Simulation summary

dimanganese boride (I4/mcm) was studied in HSE, where its volume equals 8.3 Å³/atom. Experiment gives Mn2B (I4/mcm) a volume of 9.29 Å³/atom (diffraction).

Within GGA-PBEsol, CdSn$_4$Se$_4$Te (Imm2) (lattice fixed to that of CdZn$_4$Se$_4$Te) (remark: without LO-TO splitting) is found to have a highest zone-center phonon of 309 cm-1.

LaIrGe (P4/nmm) was studied in PET-OMat-S (machine-learned potential), where its volume equals 22.4 Å³/atom.

Ge$_2$Si$_3$ (Imma) was studied in r²SCAN (remark: without LO-TO splitting), where its highest zone-center phonon equals 489 cm-1.

ZrTi$_2$Se$_6$ (R$\bar{3}$) was studied in GGA-PBEsol, where its density of states within about 0.2 eV of the Fermi level equals 0.270 states/eV per atom.

Ta$_3$In (P4/mmm) ((100) biaxial strain, ε$_∥$ = +2.4%, ε$_⊥$ = 0) was studied in HSE, where its theoretical band gap equals 0.00 eV.

Zn$_2$HgSnS$_4$ (Pmm2) was studied in HSE12, where its theoretical band gap equals 0.00 eV.

TiNi$_2$Ga (P4/mmm) was studied in PET-OMat-S (machine-learned potential), where its volume equals 13.0 Å³/atom. Experimentally, TiNi2Ga (Fm-3m) has a volume of 12.71 Å³/atom (diffraction).

SrCa$_2$SSe$_2$ (Immm) (-3.6% isotropic strain within the (001) plane) was studied in LDA, where its energy relative to the unstrained cell equals 25.53 meV/atom and its mean in-plane stress, positive in tension equals -4.766 GPa.

Within r²SCAN, Al$_5$P$_4$As (Imm2) is found to have a formation energy of -0.72 eV/atom.

KNaBa$_2$Br$_6$ (R3) was studied in GGA-PBEsol (remark: without LO-TO splitting), where its highest zone-center phonon equals 135 cm-1.

Within HSE, CuHg2BSe2S2 (Pmn21) is found to have a theoretical smallest direct gap of 1.232 eV and a hole mass (harmonic mean over directions) of 0.313 m_e.